In2Al2P3As (#160), under biaxial strain of -2.4% in the (0001) plane by PBE => mean atomic volume 23 Å3/atom
LiSbTe2 (#160) by PBE => reciprocal of the direction-averaged inverse hole effective mass 0.177 m_e
In2GaAs3 (#156), under biaxial strain of +4.5% in the (0001) plane by r²SCAN+D4 => E_strain 39.30 meV atom⁻¹, average in-plane stress (σxx + σyy)/2 (tensile > 0) 4.990 GPa
Sc2CuSnN4 (#187) by PET-OMAD-S (machine-learned potential) => enthalpy of formation -0.6 eV per atom
ordered AlP0.2As0.8 (#8) by r2SCAN => reciprocal of the direction-averaged inverse hole effective mass 0.290 m_e
EuAg3Hg2 (Cmmm) by SevenNet-0 (machine-learned potential) => lowest zone-center optical phonon frequency (negative if imaginary) 23.87 cm-1
Bi2ScAlO6 (#123), at 1.5 GPa by PBEsol => relative change in volume ΔV/V0 -0.814 %
Y2ScInN4 (#8), ε_biax = +2% in the (001) plane, all other strains zero by r2SCAN => computed VBM–CBM gap 1.3 eV
Ca4ZnO5 (#139), uniaxial [001] strain of -0.8% by PET-OMat-S (machine-learned potential) => E_strain 0.487 meV atom⁻¹, stress along the uniaxial loading direction (positive for tension) -1.452 GPa
KCrAs2O7 (#5), under biaxial strain of -4.5% in the (001) plane by PBEsol (remark: doubtful: the cells may differ in a second way, such as a distortion that only some of them made, so their differences needn't come from the stated change) => mean atomic volume 17 Å3/atom
HfMo3S8 (#187) by LDA => mean density of states in a window of roughly ±0.4 eV centred on EF 0.103 states/eV per atom
ω-Ti, uniaxial [11-20] strain of +1% by spline MEAM (force field) => E_strain 0.659 meV atom⁻¹, stress along the uniaxial loading direction (positive for tension) 1.236 GPa
KLaTe2 (#166) by SevenNet-0 (machine-learned potential) => mean atomic volume 40 Å3/atom; vs lab value: volume 38.36 Å³/atom (diffraction)
Fe2NiSi (F-43m), at 10 GPa by PBEsol => a-axis length 5.488 Å, density 7.977 g/cm³, mean NN distance 2.376 Å, minimum first-shell distance around Fe 2.376 Å, maximum first-shell bond length around iron 2.376 Å, relative change in volume ΔV/V0 -4.087 %; vs lab value: Fe2NiSi (inverse Heusler, Hg2CuTi type, F-43m) at ambient pressure: a = 5.671 Å (XRD refinement)
InTe (P-6m2), +1.5% biaxial strain in the (0001) plane by PBE+D4 => E_strain 2.600 meV atom⁻¹, average in-plane stress (σxx + σyy)/2 (tensile > 0) 0.703 GPa
LaTiO2Te (P4/mmm) by r2SCAN (remark: doubtful) => magnetic moment 0.1 μB per atom
MgZn2SeTe2 (#44), under biaxial strain of -1.6% in the (001) plane by PBEsol => mean atomic volume 27 Å3/atom
NiCr2O4 (Imma) by PET-OMat-S (machine-learned potential) (remark: doubtful) => bulk modulus B0 170 GPa; vs lab value: NiCr2O4 (I41/amd): bulk modulus 183 GPa (powder, 300 K, synchrotron XRD in helium-loaded diamond-anvil cell)
ordered CdS0.75Te0.25 (#8), at 4 GPa by HSE06@PBE => computed VBM–CBM gap 1.2 eV
In2GaAlO6 (#8) by MS2 (remark: doubtful: it includes the strain energy of another functional's geometry) => enthalpy of formation -1.9 eV per atom
Cu6Sn5 (#15), under biaxial strain of +1% in the (001) plane by PBEsol => mean density of states in a window of roughly ±0.4 eV centred on EF 0.335 states/eV per atom, E_strain 1.631 meV atom⁻¹, average in-plane stress (σxx + σyy)/2 (tensile > 0) 1.541 GPa
Sc2GaAlN4 (Imm2), +1.5% uniaxial strain along [010] by PBE0 => computed lowest direct bandgap 2.590 eV
T′-Nd2CuO4 (I4/mmm) by LDA+U => computed VBM–CBM gap 0.0 eV
Al3P2As (#156), under biaxial strain of -2.4% in the (0001) plane by PBEsol => computed lowest direct bandgap 2.227 eV